DFT results

crystal, symmetry, case, functional, remark, volume [Å³/atom], lab value
Mo2MnSi, Fm-3m, -, GGA-PBEsol, not the ground state, 13.5, -
Ni3Mn, No. 123, +1.6% [001] uniaxial strain, PET-OMat-S (machine-learned potential), -, 10.8, unstrained Ni3Mn (Pm-3m): volume = 11.60 Å³/atom (diffraction)